MgScZnIn (F-43m), (110) surface, 21.6 Å film
functional: hybrid DFT (HSE06)
remark: doubtful
density of states within about 0.2 eV of the Fermi energy: 0.328 states/eV per atom

Fe2Zr3Si4, (010) film, about 8 Å thick (on the ordered crystal's own axes), with Mn for the outermost Fe
functional: DFT (PBEsol)
net magnetization: 0.37 μB/atom

AgF2 (I4/mcm)
functional: HISS+SOC
theoretical band gap Eg: 1.28 eV
experiment: AgF2 (alpha-AgF2, Pbca): band gap = 2.2 eV (ceramic, spectroscopic ellipsometry)

CaCu6Mg6 (C2/m), neutral Cu monovacancy (site 2 of 2), vs. pure elements, 26 atoms/cell
functional: PET-OMat-S (machine-learned potential)
formation energy E_f: 1.02 eV

L10 IrV
functional: HISS
density of states within about 0.4 eV of the Fermi energy: 0.720 states/eV per atom

BCaIr(100) (C2/m), t_film = 10.4 Å
functional: hybrid DFT (HSE06)
density of states within about 0.2 eV of the Fermi energy: 0.241 states/eV per atom

AlHLiO5P (P-1), neutral Al monovacancy (site 2 of 2), cell size N_atoms = 36
functional: r2SCAN+rVV10
remark: doubtful: differences from other cells or methods may come from unequal k-meshes, smearings or other settings
largest local spin magnetic moment μ_spin: 0.411 μ_B

In6P2As3Sb (P3m1), neutral In vacancy (site 4 of 6), 36-atom cell
functional: hybrid DFT (HSE06)
density of states within about 0.4 eV of the Fermi energy: 0.294 states/eV per atom

Ag4AuGa (Amm2), Ge substitutional on Ga, 1-in-6 replacement
functional: BEEF-vdW
remark: doubtful: it includes the strain energy of another functional's geometry
substitution energy: 0.44 eV

FeTaTi (Imma)
functional: AM05
net magnetization: 0.26 μB/atom

Ru2Al3 (I4/mmm), V substituting for Ru, 1 in 10
functional: hybrid DFT (HSE06)
substitution energy: 1.45 eV

BaCa2MgSi2O8 (P-3)
functional: hybrid DFT (HSE06)
a: 5.432 angstrom
unit-cell parameter c: 6.804 angstrom
experiment: a = 5.427, c = 6.795 Å (diffraction)

Co6NiTi5(001) (Immm), t_film = 5.9 Å
functional: hybrid DFT (HSE06)
density of states within about 0.2 eV of the Fermi energy: 0.719 states/eV per atom

CsClF2 (Pnnm)
functional: DFT (PBEsol)
remark: doubtful
effective mass of electrons: 3.33 m_e

Hf2Pd9Sn (P4/mmm), Ag substitutional on Pd (site 1 of 4), 1-in-18 replacement
functional: DFT (r2SCAN)
substitution energy: 1.07 eV

N2STe2Y4(110) (C2/m), t_film = 11.1 Å
functional: r2SCAN+D3(BJ)
E_vac − E_CBM: 3.12 eV